Calculated properties

Task: estimate the r2SCAN+D3(BJ)-ATM result for a (1 1 0) slab of diamond (C) (H-terminated 18.9 Å slab).
Answer: CBM depth below vacuum 0.59 eV

Q: What does PET-MAD-S 1.6 (machine-learned potential) give for a (1 0 0) slab of TiTaSi2 in Immm, No. 71 (film 5.4 angstroms in thickness)?
A: The surface energy γ is 2.10 J m-2.

Q: What does PBE give for Si2CGe in R3m, No. 160?
A: The lattice parameter a is 3.428 Å and the unit-cell edge length c is 18.00 Å.

Q: What does r2SCAN give for the (110) surface of TiMg in Pm-3m (11.8 Å film)?
A: The surface energy γ is 1.48 J m-2.

Q: What does revPBE give for CsRb3Br2I2 in I4mm?
A: The heat of formation is -1.61 eV per atom.

Q: What does PBEsol give for a (10-10) slab of FePd in P63/mmc, No. 194 (film 9.3 angstroms in thickness)?
A: The E_vac − E_F is 4.86 eV.

In the lab, undoped HgO (Pnma) shows a band gap of 2.19 eV (powder, photoconductivity).
Task: estimate the HSE06 result for neutral interstitial mercury in montroydite (HgO) (32-atom host supercell).
Answer: theoretical largest E_g near the Fermi energy 1.145 eV and theoretical HOMO-LUMO gap 1.105 eV

Q: What does AM05 give for a sheet of ZnGeO2 (remark: doubtful)?
A: The CBM depth below vacuum is 2.87 eV.

Task: estimate the LDA result for a (0 0 1) slab of tetragonal BaO2 (film 3.5 angstroms in thickness) (remark: doubtful: it includes the strain energy of another functional's geometry).
Answer: surface energy γ 0.48 J m-2

Q: What does rev-vdW-DF2 give for a neutral tungsten-site vacancy in TaWS3Te in P3m1, No. 156 (24-atom host supercell)?
A: The average outward relaxation of the first-neighbor shell around the defect is -0.011 Å and the maximum change in position of a host atom is 0.296 Å.

As measured, Ga2PAs (alloy, F-43m) has a band gap of 2.0 eV (300 K).
Task: estimate the HSE06@PBE result for CuPt-ordered Ga2PAs in R3m.
Answer: theoretical electronic band gap 1.98 eV

Task: estimate the LDA result for a (100) film of RuCo2 (about 9 Å thick ({10-12} on the underlying hexagonal axes)).
Answer: E_vac − E_F 4.59 eV

Q: What does PBEsol+D3(BJ) give for a neutral indium-site vacancy in InGa2P3 in P63mc, No. 186 (36-atom host supercell)?
A: The theoretical largest E_g near the Fermi energy is 0.365 eV and the theoretical HOMO-LUMO gap is 0.000 eV.

Task: estimate the PBEsol result for the (11-20) surface of LaCu2 in P6/mmm (4.3 Å film).
Answer: D(E) averaged from about 0.2 eV below to about 0.2 eV above E_F 1.065 states/eV per atom

Q: What does MACE-MPA-0 (machine-learned potential) give for Cd2Hg3SeTe4 in Imm2, No. 44 (remark: without LO-TO splitting)?
A: The ω_max(Γ) is 154 1/cm.

Q: What does PBEsol give for the (110) surface of CoCu2 in C2/m (7.1 Å film)?
A: The surface energy γ is 2.29 J m-2.